Q: What does HSE12s give for the (001) face of RhTaO₄ in P2/c (film thickness 5.1 Å)?
A: The ionization potential is 7.17 eV.

Task: estimate the DFT (LDA) result for gold substituting for vanadium (Au_V) in scheelite-type YVO₄ in I4₁/a (1 in every 4 substituted) (remark: doubtful: it includes the strain energy of another functional's geometry).
Answer: substitution energy 12.65 eV

Task: estimate the r2SCAN+SOC result for Cs₂TcBr₆ in Fm3̄m (remark: doubtful: it includes the strain energy of another functional's geometry).
Answer: formation energy -1.32 eV per atom

Experiment gives CdSe0.6Te0.4 (hexagonal, P63mc) a band gap of 1.55 eV (film, optical absorption).
Q: What does AM05 give for Cd₅Se₃Te₂ in R3m?
A: The theoretical smallest direct gap is 0.223 eV.